Computed values

1. L12 YTl3: r2SCAN meta-GGA volume 26.5 Å³/atom; vs lab value: volume 25.71 Å³/atom (diffraction)
2. monoclinic Ag4CuNi4 intermetallic (space group C2/m, No. 12): DFT (PBEsol) volume 13.3 Å³/atom
3. rhombohedral CaYTeSe (space group R3m, No. 160): PET-OMAD-S (machine-learned potential) volume 26.4 Å³/atom
4. Cd3Zn2HgO6 (space group C2/m): DFT (PBEsol) volume 12.1 Å³/atom
5. hexagonal Bi2Si3S9 (space group P63/m, No. 176): PET-MAD-S 1.6 (machine-learned potential) volume 26.9 Å³/atom
6. hexagonal Hf3Zr3FeSn2 intermetallic (space group P-62m, No. 189): DFT (PBEsol) volume 20.4 Å³/atom
7. monoclinic niobium iron selenide NbFeSe2 (space group P21/c, No. 14): r²SCAN+D3(BJ) volume 20.1 Å³/atom
8. Ti2Ge (space group P-62m): r2SCAN meta-GGA volume 16.2 Å³/atom